Simulation summary

LDA gives a free-standing 2D crystal of tantalum selenide TaSe2 (P63/mmc) (1 monolayer) a density of states within about 0.2 eV of the Fermi level of 0.788 states/eV per atom. Experiment gives MgZnO2 (alloy, P63mc) a band gap of 4.5 eV (film). PBE gives the (100) surface of MgZnO2 (Cmmm) (7.8 Å film) a calculated band gap of 0.00 eV. MACE-MPA-0 (machine-learned potential) predicts that the (010) surface of alpha′-Ga2S3 (Cc) (6.4 Å thick layer) has a surface energy of 0.37 J/m2. PBE gives GeC3 (P-4m2) (remark: doubtful: the cell and its end members may not have kept one structure) an energy of mixing from C and Ge in the Fd-3m structure of 834.3 meV/atom. rigid-ion Morse (force field) predicts that ordered Sn0.75Ge0.25O2 (C2/m) has a volume of 11.3 Å³/atom. Experiment gives unstrained SiC (2H, P63mc) a band gap of 3.2 eV. PBEsol predicts that 2H-SiC (P63mc) (-0.75% biaxial strain in the (0001) plane) has a calculated widest gap near the Fermi level of 1.997 eV and a calculated gap between filled and empty levels of 1.997 eV. MACE-MPA-0 (machine-learned potential) gives the (11-20) surface of Li5NCl2 (R-3m) (7.2 Å thick layer) a surface energy of 0.50 J/m2. PBE gives a (001) slab of indium telluride InTe (film thickness ~9 Å) a calculated band gap of 0.00 eV. r2SCAN predicts that L12 Al3Y has a lattice constant a of 4.242 Å. In the lab, BN (cubic, F-43m) shows an electron affinity of -0.3 eV. PBE predicts that the (10-10) surface of w-BN (13.2 Å thick layer) has an electron affinity of 2.69 eV. PBEsol gives the (11-20) surface of GeSiCSn (R3m) (7.5 Å film) an electron affinity of 4.42 eV. revTPSS gives a neutral Sb vacancy (site 4 of 4) in B4AlNSb4 (Cm) (30-atom cell, from the pure elements) (remark: doubtful: it includes the strain energy of another functional's geometry) a formation energy of 4.55 eV. PBEsol gives a neutral C interstitial defect (C_i) in ordered Zr0.5Ti0.5H2 (C2/m) (24 atoms per supercell) a density of states within about 0.4 eV of the Fermi level of 0.355 states/eV per atom. SevenNet-l3i5 (machine-learned potential) predicts that the gallium aluminum antimonide GaAl5Sb6 (Pm) has a volume of 30.2 Å³/atom. PBEsol predicts that the hafnium tantalum carbide Hf2Ta3C5 (Immm) has a density of states within about 0.4 eV of the Fermi level of 0.272 states/eV per atom. PBE gives the (100) surface of Ta-Re compound TaRe (Cmmm) (9.4 Å thick layer) (remark: doubtful: it includes the strain energy of another functional's geometry) a surface energy of 3.45 J/m2. PET-OMat-S (machine-learned potential) gives an I substitutional on Br (IBr) (site 1 of 2) in ordered LiBr0.5Cl0.5 (Imma) (sublattice concentration 1/8) a substitution energy of 0.96 eV. rev-vdW-DF2 gives Sb substituting for Te in MoReS3Te (P3m1) (1 in 4) a density of states within about 0.4 eV of the Fermi level of 0.276 states/eV per atom. Experimentally, Nb2O5 (phase not stated) has an ionisation energy of 7.79 eV. PBEsol predicts that the (100) surface of R-Nb2O5 (C2/m) (19.4 Å thick layer) has an ionization energy of 5.90 eV. PBE predicts that InGaAl5PAs6 (Cm) has a mean distance from In to its 4 nearest neighbours of 2.634 Å and a mean distance from Ga to its 4 nearest neighbours of 2.489 Å. PBE predicts that the (111) surface of Au-In compound AuIn2 (Fm-3m) (11.3 Å thick layer) has a density of states within about 0.2 eV of the Fermi level of 0.483 states/eV per atom. PBEsol predicts that the (010) surface of C54 TiSi2 (Fddd) (4.1 Å film) has a density of states within about 0.2 eV of the Fermi level of 0.741 states/eV per atom. LDA gives a free-standing 2D crystal of tungsten selenide WSe2 an electron affinity of 3.70 eV. r2SCAN gives a neutral Ge-on-Rh antisite (GeRh) in B31 RhGe (32-site supercell, μ_Ge at the Ge-rich limit) a formation energy of 0.80 eV.